Computed values

monoclinic CrPtNi3(100) slab (C2/m), 6.3 Å thin film by DFT (r2SCAN) => γ_surf 2.24 J m-2
trigonal ordered Na0.5Li0.5NbSe2(10-10) slab (P-3m1), 15.1 Å thin film by DFT (r2SCAN) => average distance from each atom to its closest neighbor 2.636 angstrom, vertical distance between the film's topmost and bottommost nuclei 14.58 angstrom, separation of the closest pair of atoms 2.509 angstrom
tetragonal Mg4CuO5 (I4/mmm), substitutional Bi impurity at the Cu site, 1/5 substitution by r²SCAN+D3(BJ) => average DOS within approximately ±0.4 eV of the Fermi level 0.097 states/eV per atom, near-EF spin polarization -68.36 %, total magnetic moment per cell 2.999 μ_B, largest local spin magnetic moment μ_spin 0.510 μ_B
rhombohedral Mn2Pd4InSn (R-3m), neutral In vacancy, 32-site supercell by DFT (PBEsol) (remark: doubtful) => total magnetic moment per cell 33.63 μ_B
orthorhombic Mg3S2Se(010) slab (Immm), 5.3 Å thin film by TASK => CBM depth below vacuum 0.63 eV
Ca2AgGa3Al4 (P-4m2), neutral Al interstitial, 30-atom cell, from the pure elements by DFT (PBEsol) (remark: doubtful) => energy of formation 1.85 eV
orthorhombic LiMnZrS4 (Imma) by hybrid DFT (HSE06) => computed VBM–CBM gap 0.00 eV
cubic VCrMnSi (F-43m), neutral Cr vacancy, 32-atom supercell, elemental reference states by DFT (r2SCAN) (remark: doubtful) => energy of formation 0.58 eV
tetragonal Ca2LaAlN (P4/mmm), neutral La antisite on the Ca site, 30-site supercell by DFT (PBEsol) => average DOS within approximately ±0.4 eV of the Fermi level 0.706 states/eV per atom
antiperovskite Ti3InN, substitutional Rh impurity at the Ti site, 1/24 substitution by HSEsol (remark: doubtful: the moment doesn't fit the electron count, so bands are partly filled on this k-mesh) => computed energy gap between occupied and unoccupied states 0.000 eV, total magnetic moment per cell 3.5 μ_B, largest local spin magnetic moment μ_spin 0.812 μ_B
cubic Zr6AuGa (Pm-3), neutral Ga vacancy, 32-site supercell by DFT (r2SCAN) => average outward relaxation of the first-neighbor shell around the defect 0.036 angstrom, maximum displacement of a host atom from its unrelaxed position 0.037 angstrom
orthorhombic Mg2LaPd (Cmcm), substitutional Pb impurity at the Mg site, 1/12 substitution by sX-LDA => average DOS within approximately ±0.4 eV of the Fermi level 0.500 states/eV per atom
orthorhombic GaS(001) slab (Pnnm), 10.9 Å thin film by hybrid DFT (HSE06) => CBM depth below vacuum 3.75 eV
orthorhombic AgCrTiS4 (I212121), substitutional Ta impurity at the Ti site, 1/4 substitution by DFT (PBEsol) (remark: doubtful: the moment doesn't fit the electron count, so bands are partly filled on this k-mesh) => total magnetic moment per cell 11.44 μ_B, largest local spin magnetic moment μ_spin 2.671 μ_B
orthorhombic BaNiGe (Pnma) by r²SCAN+SOC => V/N 25.2 Å3/atom; vs measured: volume = 25.03 Å³/atom (293 K, diffraction)
tetragonal TiIr2Al (I4/mmm), substitutional Ag impurity at the Ir site, 1/16 substitution by DFT (r2SCAN) => energy of substitution 2.56 eV
monoclinic InAl5P2Sb4 (Cm), substitutional Ga impurity at the Al site (site 2 of 5), 20% Ga-doped by MVS => computed widest DOS gap near the Fermi level EF 0.871 eV, computed energy gap between occupied and unoccupied states 0.871 eV
CaCr2Se4 (P2/m), Mn substituting for Cr (site 2 of 2), 1 in 8 by r²SCAN+rVV10 => total magnetic moment per cell 25.01 μ_B, largest local spin magnetic moment μ_spin 4.022 μ_B
monoclinic TiV2WSi2 (Pm) by DFT (r2SCAN) => lattice constant a 4.264 angstrom, b 3.269 angstrom, lattice constant c 6.345 angstrom, D_calc 7.763 g/cm^3, average distance from each atom to its closest neighbor 2.502 angstrom, mean nearest-neighbour (NN) distance of tungsten for a coordination number of 14 2.824 angstrom
tetragonal Ta3W2Ru (P4/mmm) by DFT (PBEsol) => bulk modulus 269 GPa
triclinic Tl2Cu2ZrS4 (P-1), substitutional Sb impurity at the S site (3-fold site), 1/12 substitution by DFT (PBEsol) (remark: doubtful: the moment doesn't fit the electron count, so bands are partly filled on this k-mesh) => computed widest DOS gap near the Fermi level EF 0.210 eV
3R-LiTiS2 (R-3m) by HSEsol => average DOS within approximately ±0.4 eV of the Fermi level 0.427 states/eV per atom
trigonal Pb2CdSeTe2 (P-3m1), substitutional As impurity at the Te site, 1/8 substitution by DFT (r2SCAN) => energy of substitution 1.52 eV
orthorhombic Au2Ag3(010) slab (Fdd2), 10.5 Å thin film by DFT (PBEsol) (remark: doubtful: a label or description may not fit the structure that was computed) => workfunction 4.44 eV